{"compound": "SrAg2Zn", "space_group": "R-3m", "system": "(11-20) surface, 9.1 Å film", "method": "DFT (PBEsol)", "calculated band gap [eV]": 0.00}
{"compound": "Ta2W2VC5", "space_group": "I4/mmm", "method": "HISS", "calculated band gap [eV]": 0.00}
{"compound": "CaMgYZn", "space_group": "F-43m", "method": "hybrid DFT (HSE06)", "calculated band gap [eV]": 0.00}
{"compound": "Cd3 Se4 Sn1", "space_group": "I-42m", "method": "HISS", "calculated band gap [eV]": 1.75}
{"compound": "Au1 S2 Sb2", "space_group": "P2_1/m", "system": "sheet, 1 layer", "method": "hybrid DFT (HSE06)", "calculated band gap [eV]": 0.00}
{"compound": "Ag1 Hg1 P1 S4", "space_group": "I-4", "method": "DFT (r2SCAN)", "calculated band gap [eV]": 1.73, "observed": "Ag1 Hg1 P1 S4 (Pc): band gap 2.63 eV (optical band gap)"}
{"compound": "Au1 Cu1 Pd1 Sn2", "system": "(11-20) film, about 9 Å thick (on the ordered crystal's own axes), with Sb for the outermost Sn", "method": "hybrid DFT (HSE06)", "calculated band gap [eV]": 0.00}
{"compound": "Ag1 Al2 B2 Na3 S8", "space_group": "C2", "method": "hybrid DFT (HSE06)", "calculated band gap [eV]": 3.77}
{"compound": "ScRh4", "space_group": "I4/m", "system": "(110) surface, 4.3 Å film", "method": "hybrid DFT (HSE06)", "calculated band gap [eV]": 0.00}
{"compound": "Cu4 La5 Zn1(101) surface", "space_group": "P4/mmm", "system": "14.1 Å film", "method": "r2SCAN+rVV10", "calculated band gap [eV]": 0.00}
{"compound": "Fe4 Rh1 Zr5(101) surface", "space_group": "P4/mmm", "system": "6.2 Å film", "method": "DFT-LDA", "calculated band gap [eV]": 0.00}
{"compound": "Co1 Ru2(11-20) surface", "space_group": "P-6m2", "system": "7.9 Å film", "method": "HSEsol", "calculated band gap [eV]": 0.00}
{"compound": "Co1 Ti3", "space_group": "C2/m", "method": "vdW-DF", "calculated band gap [eV]": 0.00, "observed": "Co1 Ti3 (phase not stated): band gap 0 eV (a metal, no gap)"}
{"compound": "Ag2 Al1 Ba1 Se4(001) surface", "space_group": "I222", "system": "12.0 Å film", "method": "hybrid DFT (HSE06)", "calculated band gap [eV]": 0.00}
{"compound": "ZnGeO3", "space_group": "Pnma", "system": "(001) surface, 5.0 Å film", "method": "DFT-LDA", "calculated band gap [eV]": 1.71}
{"compound": "Al1 As2 B1 In4 P4", "space_group": "P1", "method": "DFT-LDA", "calculated band gap [eV]": 0.46}
{"compound": "Ge1 Nb2 Ni2 Si1(010) surface", "space_group": "Pmc2_1", "system": "14.2 Å film", "method": "DFT-LDA", "calculated band gap [eV]": 0.00}
{"compound": "BaRuIrAs2", "system": "(100) film, about 8 Å thick, with Rh for the outermost Ru", "method": "hybrid DFT (HSE06)", "calculated band gap [eV]": 0.00}
{"compound": "CuSn2", "system": "(001) film, about 12 Å thick, with In for the outermost Sn", "method": "hybrid DFT (HSE06)", "calculated band gap [eV]": 0.00}
{"compound": "β-Po(11-20) surface", "system": "11.9 Å film", "method": "HSE12", "calculated band gap [eV]": 0.00, "observed": "bulk Po (β, simple rhombohedral, R-3m): band gap 0 eV (metallic, no gap)"}
{"compound": "Ag1 Pd2 Ti2", "space_group": "P4/mbm", "method": "DFT (PBEsol)", "calculated band gap [eV]": 0.00}
{"compound": "Mg2 Pb8 S5 Se4 Te1", "space_group": "Amm2", "method": "r2SCANh", "calculated band gap [eV]": 1.23}
{"compound": "CsPbAs", "space_group": "R3m", "method": "HISS", "calculated band gap [eV]": 0.76}
{"compound": "Ag2 Mg1 S4 Ti1", "space_group": "I-4", "method": "r2SCAN+D3(BJ)-ATM", "calculated band gap [eV]": 1.63}
{"compound": "Hg1 Mg1 S2(010) surface", "space_group": "Pmc2_1", "system": "14.0 Å film", "method": "DFT (r2SCAN)", "calculated band gap [eV]": 1.83}
{"compound": "Ag2 Ba1 Ge2(100) surface", "space_group": "I4/mmm", "system": "6.8 Å film", "method": "DFT (PBEsol)", "calculated band gap [eV]": 0.00}
{"compound": "Zn2HgS3", "space_group": "Cmc21", "method": "M08-HX", "calculated band gap [eV]": 4.67}
{"compound": "Ge1 O4 Si1(010) surface", "space_group": "Cmmm", "system": "12.3 Å film", "method": "HSEsol", "calculated band gap [eV]": 4.39}
{"compound": "In1 Pd3(10-10) surface", "space_group": "P6_3/mmc", "system": "9.8 Å film", "method": "hybrid DFT (HSE06)", "calculated band gap [eV]": 0.00}
{"compound": "WNi2", "space_group": "P6/mmm", "system": "(10-10) surface, 14.0 Å film", "method": "HISS", "calculated band gap [eV]": 0.00}
{"compound": "ζ-V4C3", "method": "hybrid DFT (HSE06)", "calculated band gap [eV]": 0.00}
{"compound": "Al1 P1", "space_group": "P4_2/mnm", "method": "hybrid DFT (HSE06)", "calculated band gap [eV]": 2.54, "observed": "Al1 P1 (F-43m): band gap 2.52 eV (0 K, indirect)"}